Computed values

GeSi3C3Sn (Pm), +0.75% uniaxial strain along [001] by r2SCAN -> mean atomic volume 14 Å3/atom
MnI2, isolated sheet by HSE06 -> theoretical VBM–CBM gap 3.4 eV
C15 CaPd2 (Fd-3m) by AM05 -> D(E) averaged from about 0.2 eV below to about 0.2 eV above E_F 0.546 states/eV per atom, VRH shear modulus G 46.07 GPa, Young's modulus E in the Hill approximation 121.4 GPa, elastic constant C11 153.6 GPa, elastic constant C12 89.37 GPa, elastic constant C44 58.69 GPa
Mo2ReS6, isolated sheet by rSCAN -> workfunction 4.5 eV
Nb2Ni3Ag (R-3m) by PBE -> theoretical VBM–CBM gap 0.0 eV
39R-SiC (R3m), +3% biaxial strain in the (11-20) plane by PBEsol -> c lattice constant 101.1 Å, D_calc 3.064 g/cm³, mean nearest-neighbor separation 1.904 Å, distance from carbon to the closest atom in its first coordination shell 1.903 Å, maximum first-shell bond length around carbon 1.943 Å, strain perpendicular to the (11-20) plane -0.848 % [experimental value: unstrained SiC (33R, R3m): a = 3.08, c = 83.1 Å; unstrained SiC (4H, P63mc): density = 3.16 g/cm³]
ScAlO3 (Cm) by PBE -> D_calc 3.684 g/cm³, mean nearest-neighbor separation 1.889 Å, lattice parameter a 11.96 Å, b-axis length 3.130 Å, c lattice constant 5.800 Å, cell angle beta (conventional cell) 95.03 degrees [experimental value: ScAlO3 (perovskite, Pnma): density = 4.28 g/cm³]
Cd2MgSeTe2 (P3m1), +2% biaxial strain in the (0001) plane, other dimensions held by SevenNet-l3i5+D3(BJ) (machine-learned potential) -> strain-induced change in total energy 7.135 meV per atom, average in-plane stress (tensile positive) 1.708 GPa
Al2S2Te (I41md), on the lattice of Ga2S2Te by PBEsol -> harmonic mean of the directional hole effective masses 1.663 m_e
W3GeSn5 (Fmm2) by PBEsol -> D(E) averaged from about 0.2 eV below to about 0.2 eV above E_F 0.311 states/eV per atom
PdSi (Pm-3m), at 1.5 GPa by r2SCAN -> mean atomic volume 14 Å3/atom [experimental value: PdSi (Pnma) at ambient pressure: volume = 14.51 Å³/atom (diffraction)]
Sc2AlN3 (Immm), +1% biaxial strain in the (001) plane, other dimensions held by r2SCAN -> harmonic mean of the directional hole effective masses 0.418 m_e, strain-induced change in total energy 3.601 meV per atom, average in-plane stress (tensile positive) 5.411 GPa
tetragonal spinel LiZnNbO4, -0.5% biaxial strain in the (100) plane by SevenNet-0 (machine-learned potential) -> strain-induced change in total energy 0.311 meV per atom, average in-plane stress (tensile positive) -0.870 GPa
FeSb (Cmcm) by PBEsol -> lattice parameter a 3.965 Å, b-axis length 6.812 Å, c lattice constant 4.978 Å, D_calc 8.774 g/cm³, mean nearest-neighbor separation 2.542 Å, distance from iron to the closest atom in its first coordination shell 2.489 Å [experimental value: FeSb (hexagonal, P63/mmc): density = 8.05 g/cm³ (X-ray diffraction)]
HfZrTiN3 (P3m1), +0.5% uniaxial strain along [0001] by rev-vdW-DF2 -> D(E) averaged from about 0.2 eV below to about 0.2 eV above E_F 0.355 states/eV per atom
Ga4Te3S (P3m1), -3% biaxial strain in the (0001) plane by PBE+D3(BJ) -> theoretical VBM–CBM gap 0.5 eV